Computed values

## rhombohedral Sb [R-3m]
DFT (PBEsol) results
lattice constant a: 4.320 Å
lattice constant c: 11.07 Å
density: 6.782 g/cm³
mean distance to the nearest neighbour: 2.926 Å
shortest distance from Sb to its first shell of neighbours: 2.926 Å
longest distance from Sb to its first shell of neighbours: 2.926 Å
lab value: a = 4.307, c = 11.273 Å (A7, 299 K), density 6.684 g/cm³ (hexagonal, 298 K)

## Al2PSb [P-4m2]
DFT (PBEsol) results
lattice constant a: 4.101 Å
lattice constant c: 5.814 Å
density: 3.510 g/cm³
mean distance to the nearest neighbour: 2.470 Å
shortest distance from Sb to its first shell of neighbours: 2.611 Å
longest distance from Sb to its first shell of neighbours: 2.611 Å

## B1 PbS
DFT (PBEsol) results
lattice constant a: 5.901 Å
density: 7.736 g/cm³
mean distance to the nearest neighbour: 2.950 Å
lab value: a = 5.92 Å (NaCl type, 298 K), density 7.5 g/cm³ (cubic)

## marcasite-type RuAs2 [#58]
DFT (PBEsol) results
lattice constant a: 5.431 Å
lattice constant b: 6.171 Å
lattice constant c: 2.967 Å
density: 8.380 g/cm³
mean distance to the nearest neighbour: 2.435 Å
lab value: a = 5.41, b = 6.17 Å (on the paper's own axes), density 8.364 g/cm³ (loellingite, 298 K)